Computed values

[PBE] 3C-SiC (space group F-43m), +1% biaxial strain in the (111) plane: lattice constant a = 4.404 Å, density = 3.118 g/cm³, mean distance to the nearest neighbour = 1.897 Å, shortest distance from C to its first shell of neighbours = 1.897 Å, longest distance from C to its first shell of neighbours = 1.910 Å, strain normal to the (111) plane = -0.194 %; vs lab value: unstrained SiC (3C, F-43m): a = 4.36 Å (300 K); unstrained SiC (β (3C), F-43m): density = 3.21 g/cm³ (293 K)
[PBE] InGaAlP3 (space group P3m1), uniaxial strain ∥ [1-100]: -2.25%: calculated band gap = 0.93 eV
[LDA] In4TeSeS2 (space group P3m1): shear modulus (Hill average) = 18.56 GPa, Young's modulus (Hill average) = 47.51 GPa, elastic constant C11 = 70.86 GPa, elastic constant C12 = 26.36 GPa, elastic constant C13 = 22.09 GPa, elastic constant C33 = 48.38 GPa
[RPBE] Zr4IrCu3 (space group P4/mmm): calculated band gap = 0.00 eV
[MACE-MPA-0 (machine-learned potential)] Li2CS3 (space group P6_3/mcm): elastic constant C44 = 16.89 GPa, Poisson's ratio (Hill average) = 0.272, longitudinal speed of sound in a polycrystal = 5.719 km/s, transverse speed of sound in a polycrystal = 3.200 km/s, elastic Debye temperature = 421.1 K
[PBEsol] ZrSnS4, free-standing 2D crystal: electron affinity = 6.30 eV
[PBE] RbF (space group Fm-3m): volume = 23.0 Å³/atom; vs lab value: volume = 22.43 Å³/atom (diffraction)
[HSE06] AlCl3 (space group C2/m): calculated smallest direct gap = 6.669 eV